Q: What does RPA@r²SCAN give for Au1 In1 Zr1 in F4̄3m?
A: The ΔHf is -0.51 eV atom⁻¹.

Task: estimate the HSE06+BSE result for N2 Si1 in Pa3̄ (+2% uniaxial strain along [111], other dimensions held).
Answer: index of refraction n at a wavelength of 589 nm accounting for electron-hole attraction 2.337

Task: estimate the OFR2 result for Ba1 In3 Mg1 in I4̄m2.
Answer: mean atomic volume 28.5 Å³ per atom

Q: What does MACE-MPA-0+D3(BJ) (machine-learned potential) give for BaAsO3 in Fm-3m?
A: The mean atomic volume is 13.5 Å³ per atom.

Q: What does r²SCAN-L give for Cl2 F2 K1 Ti1 in P4/mmm?
A: The ΔHf is -2.69 eV atom⁻¹.

Q: What does HSE06 hybrid DFT give for cubic tin dioxide in Pa3̄ (-0.5% uniaxial strain along [111])?
A: The mean atomic volume is 10.9 Å³ per atom.
In experiments on unstrained SnO2 (P42/mnm), the volume is 11.91 Å³/atom (diffraction).

Task: estimate the r²SCAN+SOC result for As2 In4 N1 P1 in R3m (+2% uniaxial strain along [1-100]).
Answer: N(E) within ~0.2 eV of EF 0.070 states/eV per atom, ΔE vs. the undeformed cell 1.995 meV atom⁻¹ and uniaxial stress (+ tensile, − compressive) 1.343 GPa

Q: What does SCAN+rVV10 give for Ag1 Co2 Sc1 in P4/mmm (remark: doubtful: it relaxed to a cell whose proportions differ from the given one's by over 8%)?
A: The net spin moment is 0.57 μB per atom.

Q: What does HSE06 hybrid DFT give for ordered Cd₀.₅Zn₀.₅SnAs₂ in I4̄ (at 4.5 GPa)?
A: The calculated minimum vertical band gap is 0.783 eV.

Q: What does PET-MAD-S 1.6+D3(BJ) (machine-learned potential) give for Al1 F6 Li2 Na1 in R3̄?
A: The elastic modulus C44 is 40.18 GPa, the Voigt-Reuss-Hill Poisson ratio ν_VRH is 0.257, the polycrystalline P-wave velocity is 6.481 km/s, the vt (polycrystal) is 3.706 km/s and the elastic-constant Debye temperature TD is 565.2 K.

Q: What does LDA (VWN) give for SrAgCuSi2 in F222?
A: The N(E) within ~0.4 eV of EF is 0.335 states/eV per atom.

Task: estimate the r2SCAN meta-GGA result for ordered HgS₀.₅Te₀.₅ in R3m.
Answer: mean atomic volume 30.6 Å³ per atom

Task: estimate the r2SCAN meta-GGA result for ordered Pt₄PdZn₀.₅Hg₀.₅ in I4/mmm (on the lattice of Pt8Ni2ZnHg).
Answer: calculated E_gap 0.00 eV

Task: estimate the AM05 result for In1 Mg1 Pd1 Ti1 in P4mm (on the lattice of MgTiCuIn).
Answer: N(E) within ~0.2 eV of EF 0.906 states/eV per atom and average Fermi velocity 2.816 10⁵ m/s

Q: What does MACE-MPA-0 (machine-learned potential) give for Li1 Nb1 Se3 in R3c?
A: The ΔHf is -0.74 eV atom⁻¹.

Q: What does r2SCAN meta-GGA give for ordered Cs₂AuSb₀.₅As₀.₅ in Amm2?
A: The conduction-band effective mass is 0.47 mₑ.

Task: estimate the PET-OMat-S (machine-learned potential) result for gadolinium tantalate in P2/c.
Answer: frequency of the lowest Γ-point optical mode (negative values denote imaginary frequencies) 97.62 cm⁻¹

Task: estimate the r2SCAN meta-GGA result for Ge2 Mo5 Zr1 in P4̄m2.
Answer: N(E) within ~0.2 eV of EF 0.458 states/eV per atom

Task: estimate the DFT (PBEsol) result for ordered CdPbS₀.₅SeTe₀.₅ in Amm2.
Answer: ΔHf -0.34 eV atom⁻¹

Q: What does r2SCAN meta-GGA give for Ga1 In5 Sb6 in C222?
A: The ΔHf is -0.24 eV atom⁻¹.

Q: What does DFT (PBEsol) give for In1 Sc1 Se2 in P6₃/mmc (remark: without LO-TO splitting)?
A: The highest optical phonon frequency at Γ is 291 cm⁻¹.

Task: estimate the vdW-DF-C09 result for Br6 Ca1 Pb2 in C2/m.
Answer: conduction-band effective mass 0.50 mₑ

Task: estimate the DFT-LDA result for Mo2SiP in Pmn21 (remark: doubtful: it includes the strain energy of another functional's geometry).
Answer: ΔHf -0.50 eV atom⁻¹

Task: estimate the vdW-DF2 result for H1 Te2 Y1 in P2₁/m.
Answer: mean atomic volume 32.7 Å³ per atom